Calculated properties

AM05 run on WC-type RuB, +1.6% [11-20] uniaxial strain, lateral dimensions fixed finished: calculated electronic band gap = 0.00 eV
DFT-HSE06 run on InAuSb (indium gold antimonide) (No. 216) finished: calculated electronic band gap = 0.00 eV
DFT-HSE06 run on CsY2TlTe4 (cesium yttrium thallium telluride) (No. 187), biaxial ε∥ = +2.4%, (0001) plane finished: ε⊥ (normal to the (0001) plane) = -1.647 %
DFT-PBEsol run on intermetallic TaNi7 (No. 225) finished: magnetization M = 0.13 μB per atom
DFT (LDA) run on cubic CsPbCl3 finished: volume per atom = 33.3 Å^3/atom [measured: volume 35.22 Å³/atom (diffraction)]
DFT (LDA) run on double perovskite Sr2CaIrO6 (remark: not the ground state) finished: magnetization M = 0.23 μB per atom
r2SCAN+rVV10 run on InB3N2P2 (No. 25), biaxial ε∥ = -1.5%, (010) plane finished: E(ε) − E(0) = 12.58 meV/atom, mean in-plane normal stress in the tension-positive convention = -9.658 GPa
PET-OMat-S (machine-learned potential) run on ZrMn2Pd9 (P4/mmm), +2.4% uniaxial strain along [100], other dimensions held finished: E(ε) − E(0) = 5.043 meV/atom, axial stress under uniaxial loading (tensile positive) = 4.337 GPa
DFT (LDA) run on CrWN2 (chromium tungsten nitride) (No. 160), spin-parallel state finished: magnetization M = 0.00 μB per atom
revTPSS run on ordered In0.5Ga0.25Al0.25N (No. 38), -1% uniaxial strain parallel to [100] finished: volume per atom = 13.2 Å^3/atom
DFT-r2SCAN run on ordered Hf0.5Ti0.5VGe (No. 65) finished: volume per atom = 15.7 Å^3/atom
MACE-MPA-0 (machine-learned potential) run on Ba3CaSn2O9 (P-3m1), -1% biaxial strain in the (10-10) plane finished: E(ε) − E(0) = 1.662 meV/atom, mean in-plane normal stress in the tension-positive convention = -1.699 GPa